DFT results

1. PbGa2Mg4Ba (P4/mmm): DFT (LDA) formation enthalpy -0.29 eV/atom
2. Zn3Mg3Se5Te (P3m1): DFT (LDA) (remark: doubtful: it includes the strain energy of another functional's geometry) formation enthalpy -0.83 eV/atom
3. Ta2Ni3Rh (R-3m): RPA@r2SCAN formation enthalpy -0.26 eV/atom
4. Hf3Au (Pm-3n): rSCAN (remark: doubtful: it includes the strain energy of another functional's geometry) formation enthalpy -0.30 eV/atom
5. Sc8CoIr (P-1): PET-OMat-S (machine-learned potential) formation enthalpy -0.29 eV/atom
6. PdHf (P2_1/m): DFT-PBEsol (remark: doubtful: it relaxed to a cell whose proportions differ from the given one's by over 8%) formation enthalpy -0.68 eV/atom; vs lab value: PdHf (Cmcm): formation enthalpy = -134.8 kJ/mol, or -0.6986 eV/atom (high-temperature mixing calorimetry at 1400 K)
7. GaHf2C (P6_3/mmc): r2SCAN+SOC formation enthalpy -0.87 eV/atom
8. Al3Cu2Pd (P4/mmm): DFT-HSE06 formation enthalpy -0.49 eV/atom
9. ScCsTe2 (R-3m): DFT-r2SCAN formation enthalpy -1.48 eV/atom
10. GaSb3SeTe5 (Pm): r2SCAN+SOC (remark: doubtful: it includes the strain energy of another functional's geometry) formation enthalpy -0.17 eV/atom
11. InAl3Ga3P4Sb3 (Cm): r2SCAN+rVV10 formation enthalpy -0.36 eV/atom
12. CuIrRuNb (Pmmm): DFT (LDA) (remark: doubtful: it includes the strain energy of another functional's geometry) formation enthalpy -0.20 eV/atom
13. Bi3S3Se2 (I4/mmm): rVV10 formation enthalpy -0.15 eV/atom
14. lithium orthoniobate (Li3NbO4) (I-42m): r2SCAN+D3(BJ) (remark: doubtful: it includes the strain energy of another functional's geometry) formation enthalpy -2.61 eV/atom
15. SnCO2Cl (C2/m): DFT-r2SCAN formation enthalpy -1.23 eV/atom
16. Al3NP2 (P3m1): DFT-HSE06 formation enthalpy -0.68 eV/atom
17. Ge4Sn3C (Pm): r2SCAN+SOC formation enthalpy 0.34 eV/atom
18. ruthenium(III) oxide (Ru2O3) (C2/c): DFT-PBEsol formation enthalpy -0.79 eV/atom
19. InTlCuAgTe4 (I-4): DFT-HSE06 formation enthalpy -0.32 eV/atom
20. ZrAuIn2 (P4/mmm): PET-OMat-S (machine-learned potential) formation enthalpy -0.39 eV/atom
21. SnLi2SSe2 (Imm2): PET-OMat-S (machine-learned potential) formation enthalpy -0.84 eV/atom
22. AlScMgS4 (Imma): PET-OMAD-S (machine-learned potential) formation enthalpy -1.51 eV/atom
23. Zn2SrBaO4 (Pmn2_1): vdW-DF-cx (remark: doubtful: it includes the strain energy of another functional's geometry) formation enthalpy -2.23 eV/atom
24. Na2CN2 (C2/m): RPA@r2SCAN formation enthalpy -0.53 eV/atom